Computed values

GGA-PBE run on calcium zirconate (Cm, No. 8) finished: lattice parameter a = 14.28 Å, lattice parameter b = 3.358 Å, unit-cell edge length c = 8.516 Å, ρ_calc = 4.453 g/cm³, mean nearest-neighbour distance = 2.101 Å, β (conventional cell) = 100.8 deg [experiment: CaZrO3 (perovskite type, Pnma): density = 4.621 g/cm³ (X-ray cell volume)]
GGA-PBEsol run on Ta₃Nb₃AsP₅ (Cm, No. 8), under uniaxial strain of -1.2% in the [001] direction finished: lattice parameter a = 11.84 Å, lattice parameter b = 3.353 Å, unit-cell edge length c = 9.881 Å, ρ_calc = 9.266 g/cm³, mean nearest-neighbour distance = 2.512 Å, shortest Nb–X distance (X in the first shell) = 2.491 Å
GGA-PBE run on K₂Fe₂₁C₆ (Fm-3m, No. 225) finished: lattice parameter a = 10.74 Å
GGA-PBEsol run on Pd₃In₂PCl (R3m, No. 160), at 2.5 gigapascals finished: lattice parameter a = 5.651 Å, unit-cell edge length c = 13.73 Å, ρ_calc = 8.074 g/cm³, mean nearest-neighbour distance = 2.433 Å, shortest Pd–X distance (X in the first shell) = 2.261 Å, maximum first-shell Pd–neighbour separation r_max = 2.842 Å
GGA-PBE run on PtNi₃GeSi₃ (Pm, No. 6), biaxial ε_∥ = -2.4%, (001) plane finished: lattice parameter a = 5.220 Å, lattice parameter b = 3.370 Å, unit-cell edge length c = 5.963 Å, ρ_calc = 8.360 g/cm³, mean nearest-neighbour distance = 2.327 Å, shortest Si–X distance (X in the first shell) = 2.251 Å
r²SCAN run on Mg₄ZnCdO₆ (Pm, No. 6), biaxial ε_∥ = -0.5%, (001) plane finished: lattice parameter a = 5.262 Å, lattice parameter b = 3.027 Å, unit-cell edge length c = 7.508 Å, ρ_calc = 5.153 g/cm³, mean nearest-neighbour distance = 2.107 Å, shortest Mg–X distance (X in the first shell) = 2.063 Å
GGA-PBE run on NaBiSSe (I4₁md, No. 109) finished: lattice parameter a = 5.821 Å, unit-cell edge length c = 12.06 Å, ρ_calc = 5.576 g/cm³, mean nearest-neighbour distance = 2.860 Å, shortest S–X distance (X in the first shell) = 2.809 Å, maximum first-shell S–neighbour separation r_max = 3.035 Å
GGA-PBE run on MoAg (Cmmm), -1% uniaxial strain along [001] finished: lattice parameter a = 3.399 Å, lattice parameter b = 4.111 Å, unit-cell edge length c = 4.695 Å, ρ_calc = 10.32 g/cm³, mean nearest-neighbour distance = 2.667 Å, shortest Mo–X distance (X in the first shell) = 2.667 Å
GGA-PBE run on La₃Co₁₃B₂ (P6/mmm, No. 191) finished: lattice parameter a = 5.109 Å, unit-cell edge length c = 10.74 Å
PBE+U run on CsVF₄ (Pmmn, No. 59) finished: lattice parameter a = 7.919 Å, lattice parameter b = 7.965 Å, unit-cell edge length c = 6.718 Å [experiment: a = 7.767, b = 7.766, c = 6.574 Å (295 K, on the paper's own axes)]
GGA-PBE run on Si₆Ge₅Sn (Cm, No. 8) finished: lattice parameter a = 20.85 Å, lattice parameter b = 4.024 Å, unit-cell edge length c = 6.963 Å, ρ_calc = 3.921 g/cm³, mean nearest-neighbour distance = 2.414 Å, β (conventional cell) = 109.4 deg
GGA-PBEsol run on ordered Sc₀.₅In₀.₅N (I4₁/amd, No. 141), at 5 gigapascals finished: lattice parameter a = 4.542 Å, unit-cell edge length c = 9.008 Å, ρ_calc = 6.713 g/cm³, mean nearest-neighbour distance = 2.211 Å, shortest N–X distance (X in the first shell) = 2.190 Å, maximum first-shell N–neighbour separation r_max = 2.314 Å